First-principles data

compound; space group; case; lab value; theory; calculated band gap [eV]
AlGaO₃; Cm; -; AlGaO3 (alloy, R-3c): band gap = 6.45 eV (film, XPS energy-loss onset); DFT (PBE); 3.02
Cu₇InO₄; P2/m; -; -; DFT (PBE); 0.21
Mn2SnMoO7; Cm; -1% biaxial strain in the (001) plane; -; DFT-LDA; 0.25
Sn2Ge2SeS2Te; Pm; Pm order with 67% unlike pairs; -; HSE06 hybrid DFT; 0.68
high-temperature clinoenstatite (MgO₃Si); -; +3% (001) biaxial strain; unstrained MgO3Si (enstatite, Pbca): band gap = 8.8 eV (300 K, normal-incidence specular reflectance); PBE0; 7.21
Al₃GaMgO₈Zn; R3m; -0.8% (0001) biaxial strain; -; HSE06@PBE; 5.87
MoS₂; -; two-dimensional (2D) nanosheet; -; DFT (PBE); 1.60
Mg₂O₆SiZr; R3; -; -; HSE06 hybrid DFT; 6.38